HSE06 hybrid DFT run on tetragonal Cu2GaFeTe4 (I-4, tetragonal) finished: magnetic moment = 0.38 μB per atom
rVV10 run on trigonal Hf3PtS3Se5 (P3m1, trigonal), -2% equibiaxial strain in (0001) finished: energy relative to the unstrained cell = 9.092 meV/atom, mean in-plane stress, positive in tension = -3.117 GPa
r2SCAN+D3(BJ) run on orthorhombic ZnAsI (Cmcm, orthorhombic) finished: lowest optical phonon at the zone centre (negative if imaginary) = 30.25 cm⁻¹
r2SCAN meta-GGA run on Al3BP3Sb (Amm2) finished: lowest optical phonon at the zone centre (negative if imaginary) = 90.64 cm⁻¹, mean lattice thermal conductivity at 300 K = 52.18 W/(m K), mean lattice thermal conductivity at 300 K with a single isotope of each element = 53.39 W/(m K)
MACE-MPA-0 (machine-learned potential) run on BaPdO3 (P63/mmc) (remark: without LO-TO splitting) finished: highest zone-center phonon = 545 cm⁻¹
TM run on cubic LuPdCuSn (F-43m, cubic) finished: formation energy = -0.66 eV per atom
r2SCAN meta-GGA run on Hf2AgCu (P4mm) finished: formation energy = -0.11 eV per atom
GFN1-xTB (tight binding) run on rhombohedral ordered PbSe0.8Te0.2 (R-3m, rhombohedral), at a pressure of 2 GPa finished: lowest optical phonon at the zone centre (negative if imaginary) = -37.39 cm⁻¹
GGA-PBEsol run on rhombohedral Mg3HgIr2Cu6 (R3m, rhombohedral) finished: longitudinal speed of sound in a polycrystal = 4.565 km/s, transverse speed of sound in a polycrystal = 2.285 km/s, elastic Debye temperature = 313.2 K
TASK run on rhombohedral PtNi (R-3m, rhombohedral) finished: magnetic moment = 0.57 μB per atom; vs experiment: Ni0.5Pt0.5 (alloy, Fm-3m): saturation moment per atom 0.22 μB (average moment per atom)
GGA-PBEsol run on trigonal SrCa2P2 (P-3m1, trigonal) finished: calculated band gap = 1.54 eV
AM05 run on tetragonal PtRhCu6 (P4/mmm, tetragonal) finished: density of states within about 0.2 eV of the Fermi level = 0.678 states/eV per atom
vdW-DF-C09 run on Hf3CN2 (I4/mmm) finished: density of states within about 0.2 eV of the Fermi level = 0.236 states/eV per atom
r2SCAN meta-GGA run on hexagonal AuGa (P-6m2, hexagonal) finished: density of states within about 0.2 eV of the Fermi level = 0.276 states/eV per atom, mean Fermi velocity = 11.77 10⁵ m/s
GGA-PBEsol run on monoclinic Li5YO4 (C2/m, monoclinic) (remark: doubtful) finished: hole mass (harmonic mean over directions) = 1.242 m_e
HSE06 hybrid DFT run on triclinic MgZnCdS3 (P1, triclinic) finished: calculated smallest direct gap = 3.170 eV, hole mass (harmonic mean over directions) = 0.494 m_e, shear modulus (Hill average) = 23.65 GPa, Young's modulus (Hill average) = 63.16 GPa, Poisson's ratio (Hill average) = 0.335, longitudinal speed of sound in a polycrystal = 5.110 km/s